LiRaSeF (P4/nmm) / hybrid DFT (HSE06) / heat of formation -2.55 eV atom⁻¹
Li2CoCl4 (Cmmm) / r2SCAN+U fit to orders / magnon bandwidth from energy mapping 5 meV / Curie-Weiss temperature from energy mapping 8 K / magnon velocity from energy mapping 0.9 km s⁻¹ / mean-field Néel temperature T_N from energy mapping 18 K
stibivanite-2M (VSb2O5) / r2SCAN+U+rVV10 / magnetic moment per atom 0.00 Bohr magnetons per atom
YMn6Au3 (P4/mmm) / DFT (r2SCAN) / volume 17.1 A^3/atom
CsLi2Ba2CaF9 (P63/mmc) / DFT (r2SCAN) / computed minimum direct band gap 7.52 eV
Ce2ThN (P4/nmm) / DFT (r2SCAN) / heat of formation -0.79 eV atom⁻¹
RbK2Au3As2 (R-3m) / hybrid DFT (HSE06) / bulk modulus K at the HSE06 level 23 GPa / shear modulus calculated with the HSE06 hybrid functional 10 GPa / E (HSE06) 25 GPa
Li2BaSiTe4 (I-42m) / DFT (PBE) / heat of formation -0.90 eV atom⁻¹
LiGaSi2O6 (C2) / DFT (r2SCAN) / volume 13.1 A^3/atom [measured: LiGaSi2O6 (P21/c): volume = 10.06 Å³/atom (225 K, diffraction)]
LiInF4 (P312) / DFT (r2SCAN) / magnetic moment per atom 0.00 Bohr magnetons per atom
LiTcO4 (Cmcm) / DFT (PBE) / magnetic moment per atom 0.00 Bohr magnetons per atom
SrMnN (P4/nmm) / DFT (r2SCAN) / maximum local moment m_max 3.27 Bohr magnetons / saturation magnetisation μ_0M_s 0.00 T / abs((N_↑ − N_↓)/(N_↑ + N_↓)) at EF 0.0 % / energetic preference for ferromagnetism over the lowest-lying alternative ordering -595 meV per magnetic atom
VNi2 (Cmcm) / DFT (r2SCAN) / volume 11.2 A^3/atom [measured: VNi2 (Immm): volume = 11.57 Å³/atom (diffraction)]
MgNiRhGa (F-43m) / DFT (r2SCAN) / heat of formation -0.51 eV atom⁻¹
CIF3 (Cmce) / r2SCAN+rVV10 / magnetic moment per atom 0.00 Bohr magnetons per atom
Cu3ZnSb2 (P-4m2) / DFT (r2SCAN) / heat of formation 0.08 eV atom⁻¹